Calculated properties

BaCaZn2Ge2 [Imm2] by PET-OMat-S (machine-learned potential) => bulk modulus B 42 GPa
B2 cobalt aluminide [Pm$\bar{3}$m, no. 221] by GGA-PBEsol => bulk modulus B 194 GPa; vs lab value: bulk modulus 162 GPa